Simulation summary

r²SCANh gives cubic SrTiO3 (remark: the highest of several) a Γ-point LO phonon wavenumber of 787 cm-1.

DFT (LDA) gives K2Ce(PO4)2 (I4_1/amd) a calculated E_gap of 1.74 eV. Experiment gives K2Ce(PO4)2 (P21/c) a band gap of 2.46 eV (optical absorption).

DFT-PBE predicts that Eu3Sb4S9 (Pnma) has a formation energy of -0.98 eV/atom.

revPBE+D3 gives Cs2Hg3I8 (Cm) (remark: it relaxed far from the starting structure) a unit-cell parameter a of 7.370 Å, a unit cell dimension b of 21.881 Å, a c-axis length of 7.614 Å and an interaxial angle β of 109.56 degrees.

vdW-DF3-opt2 predicts that ZrSe3 (P2_1/m) has a unit-cell parameter a of 5.404 Å, a unit cell dimension b of 3.743 Å, a c-axis length of 9.417 Å and an interaxial angle β of 97.36 degrees. When it is measured, a = 5.411, b = 3.749, c = 9.44 Å (on the paper's own axes).

r²SCAN0 predicts that CsCl-type TlBr has a calculated E_gap of 3.53 eV. In experiments on it, the band gap is 2.7 eV (CsCl type, approximate).

revPBE+D3 predicts that gray As has an atomic volume of 20.1 Å³ per atom. As measured, it has a volume of 21.33 Å³/atom (78 K, diffraction).

r²SCAN0 predicts that SnGeS3 (P2_1/c) has a unit-cell parameter a of 7.576 Å, a unit cell dimension b of 10.936 Å, a c-axis length of 6.810 Å and an interaxial angle β of 106.44 degrees. Measurements on SnGeS3 (P21/c) find b = 10.22, c = 6.873 Å (on the paper's own axes).

rVV10 predicts that cubic TlMnCl3 has a polycrystalline shear modulus G of 18.1 GPa, an isotropic modulus of elasticity E of 47.3 GPa, an isotropic transverse contraction ratio of 0.305, a C11 of 66.8 GPa, a C12 of 27.4 GPa and a C13 of 27.4 GPa.

B3LYP gives Heusler Ni2HfSn a Debye temperature θ_D of 279 K. Experimentally, Ni2HfSn (Fm-3m) has a Debye temperature of 280 K (Heusler).

r²SCAN, Reuss's bound, as under hydrostatic pressure gives α-SnSe (Pnma) a compression modulus of 22 GPa. Experiment gives SnSe (Pnma) a bulk modulus of 31.1 GPa (alpha-SnSe, GeS type, orthorhombic Pnma, synchrotron powder XRD in DAC).

rev-vdW-DF2 predicts that Ti2Ga (P6_3/mmc) has a formation energy of -0.41 eV/atom. In experiments on it, the formation enthalpy is -117 kJ/mol, or -0.404 eV per atom (give or take 0.015, by high-temperature direct synthesis calorimetry).

RPBE gives CeB6 (Pm-3m) a compression modulus of 161 GPa. When it is measured, the bulk modulus is 191 GPa (from measured elastic constants).

revPBE gives YSi2 (P6/mmm) a formation energy of -0.51 eV/atom.

revTPSS predicts that orthorhombic OsB2 has a C33 of 814 GPa, a C44 of 220 GPa and a C66 of 199 GPa.

optB88-vdW predicts that Ir3Ge7-type Mo3Sb7 has a magnetic moment of 0.00 μB/atom.

r²SCAN+D4 gives Sr2Bi2O5 (Pnma) a formation energy of -2.17 eV/atom.

DFT-r2SCAN predicts that Mn2ZnAs2 (P-3m1) (remark: in its own antiferromagnetic order) has a magnetic moment of 0.00 μB/atom.

DFT-PBEsol gives Cu2Sb-type Mn2Sb a formation energy of 0.10 eV/atom. Experimentally, it has a formation enthalpy of -27 kJ/mol (give or take 0.015, at 298 K, by direct synthesis calorimetry).

r²SCAN+rVV10's gap plus its shift to 300 K, by r²SCAN's harmonic phonons, and in part a learned potential's expansion of a structure that it relaxed and DFT didn't gives B1 RbCl (r2SCAN+rVV10 optimized structure) a calculated E_gap of 4.78 eV. Experimentally, it has a band gap of 8.29 eV.

B3LYP gives K2EuSiSe5 (P2_1/c) a spin magnetic moment μ_S on the europium atom of 6.93 μ_B.

r²SCAN+rVV10, corrected for spin-orbit coupling gives macedonite (PbTiO3) a formation energy of -2.54 eV/atom. Experiment gives PbTiO3 (P4mm) a formation enthalpy of -1194 kJ/mol (298 K, Kubaschewski's thermochemical tables).

DFT-HSE06 predicts that SbF3 (Ama2) has a formation energy of -2.38 eV/atom. Experiment gives it a formation enthalpy of -915.5 kJ/mol, or -2.372 eV/atom (orthorhombic, 298 K).

optB88-vdW predicts that Pb5Ge3O11 (P3) has a C33 of 91.6 GPa, a C44 of 19.9 GPa and a C66 of 21.2 GPa. Measurements on it find a C33 of 93 GPa (298 K, ultrasonic pulse superposition), a C44 of 22.4 GPa (298 K, ultrasonic pulse superposition) and a C66 of 21.3 GPa (298 K, ultrasonic pulse superposition).

revPBE+D3 predicts that fcc Ca (Fm-3m) has a unit-cell parameter a of 5.438 Å. Measurements on it find a = 5.588 Å (fcc).

DFT (LDA) gives B20 FeGe a unit-cell parameter a of 4.537 Å. Experiment gives it a = 4.7 Å (cubic B20).

r²SCAN+rVV10 predicts that brucite Mg(OH)2 (P-3m1) (remark: without LO-TO splitting) has a top zone-centre optical mode of 3823 cm-1. Experiment gives Mg(OH)2 (P-3m1) a highest zone-centre phonon of 3698 cm⁻¹ (brucite, A2u O-H stretching mode, IR-active).

PBE+D3 gives Ba (Im-3m) a C33 of 12.4 GPa, a C44 of 11.0 GPa and a C66 of 11.0 GPa. As measured, Ba (Im-3m) has a C44 of 10 GPa (bcc).

DFT-HSE06 predicts that Heusler Co2MnSi (Fm-3m) has a unit-cell parameter a of 5.601 Å. Experiment gives it a = 5.67 Å (L21).

PET-OMAD, Reuss's bound at 300 K, on a structure that the potential relaxed and DFT didn't gives B1 NaCl a compression modulus of 23 GPa. When it is measured, the bulk modulus is 24 GPa (NaCl structure, 298 K, adiabatic).

QSGW with the vertex predicts that zinc blende BeSe (using the r²SCAN-relaxed structure) has a calculated lowest direct bandgap of 6.08 eV. When it is measured, the smallest direct gap is 5.5 eV (zincblende, direct gap at zone centre).

LAK gives pyrite-type RuS2 (Pa-3) an atomic volume of 15.7 Å³ per atom. Measurements on RuS2 (Pa-3) find a volume of 14.72 Å³/atom (diffraction).